Calculated properties

- monoclinic La₂Sc₄Bi₂S [Cm]: MACE-MPA-0 (machine-learned potential) average volume per atom 27 Å3/atom
- trigonal Ta₂MoCo₈Ni [P3m1]: DFT (r2SCAN) average volume per atom 12 Å3/atom
- stannite-type Cu₂HgSnS₄: DFT (PBEsol) average volume per atom 21 Å3/atom
- monoclinic Hf₃Mn₂Co₂ [C2/m]: DFT (PBEsol) average volume per atom 16 Å3/atom
- rhombohedral TaNb₂Co₈Al [R3m]: MACE-MPA-0 (machine-learned potential) average volume per atom 13 Å3/atom
- trigonal KMnVF₆ [P312]: hybrid DFT (HSE06) average volume per atom 16 Å3/atom
- monoclinic tin disulfide (SnS₂) [P2₁/c]: rev-vdW-DF2 average volume per atom 27 Å3/atom
- tetragonal ZrSiS₄ [I4₁/amd]: DFT (r2SCAN) average volume per atom 21 Å3/atom
- MoNi9As2 [P4/mmm], +2.4% biaxial strain in the (110) plane: DFT (PBEsol) average volume per atom 12 Å3/atom
- tetragonal LuInSn₂ [P4/nmm]: DFT (r2SCAN) average volume per atom 25 Å3/atom
- hexagonal CaAuAs [P-6m2]: DFT (PBEsol) average volume per atom 22 Å3/atom
- tetragonal Fe₂MnB₂ [P4/mbm]: DFT (PBEsol) average volume per atom 8 Å3/atom
- tetragonal Zr₂Ir₃CuSi₄ [P-4m2], +1% biaxial strain in the (001) plane: hybrid DFT (HSE06) average volume per atom 16 Å3/atom
- rhombohedral copper aluminum diselenide (CuAlSe₂) [R3m]: DFT (PBEsol) average volume per atom 22 Å3/atom; vs measured: CuAlSe2 (I-42d): volume 21.54 Å³/atom (diffraction)
- rhombohedral selenium (Se) [R-3m]: PET-OMat-S+D3(BJ) (machine-learned potential) average volume per atom 24 Å3/atom; vs measured: Se (P21/c): volume 28.47 Å³/atom (173 K, diffraction)
- tetragonal CdHg₃Te₄ [I-42m]: hybrid DFT (HSE06) average volume per atom 35 Å3/atom
- orthorhombic Mn₃Al₂Si [Cmmm]: DFT (PBEsol) average volume per atom 12 Å3/atom
- molybdenum (Mo): AM05 average volume per atom 15 Å3/atom; vs measured: volume 15.57 Å³/atom (diffraction)
- Pb4Ge3Sn [Amm2], at 1 GPa: PET-MAD-S 1.6 (machine-learned potential) average volume per atom 33 Å3/atom
- monoclinic Mg₂Ru₂Ga₃ [C2/m]: DFT (r2SCAN) average volume per atom 16 Å3/atom
- orthorhombic bismuth oxysulfide (Bi₂O₂S) [Pnnm]: N12 average volume per atom 17 Å3/atom
- C8H6Te2 [P21/c]: rVV10 average volume per atom 13 Å3/atom
- GaBNP [C2/m]: vdW-DF2 average volume per atom 16 Å3/atom
- Sc4RhCo2Hg [R-3m]: DFT (r2SCAN) (remark: doubtful) average volume per atom 18 Å3/atom
- monoclinic CoSnTe [P2₁/c]: DFT (PBEsol) average volume per atom 20 Å3/atom
- Ti₄AlN₃ MAX phase, +2% biaxial strain in the (10-10) plane: LDA+U average volume per atom 11 Å3/atom; vs measured: unstrained Ti4AlN3 (P63/mmc): volume 11.33 Å³/atom (diffraction)
- monoclinic Ba₂SnTe₃ [C2/c], at 4.5 GPa: PET-MAD-S 1.6 (machine-learned potential) average volume per atom 36 Å3/atom
- orthorhombic CaIrP [Pmc2₁]: DFT (r2SCAN) average volume per atom 19 Å3/atom
- rhombohedral Re₃ZrS₄Te₄ [R3m]: DFT (PBEsol) average volume per atom 22 Å3/atom
- tetragonal YCo₂Al₂ [I4/mmm]: vdW-DF-cx average volume per atom 16 Å3/atom
- hexagonal SrAuAs [P-6m2]: hybrid DFT (HSE06) average volume per atom 25 Å3/atom
- trigonal HfZrSnTe₆ [P3m1], -0.8% biaxial strain in the (11-20) plane: rev-vdW-DF2 average volume per atom 31 Å3/atom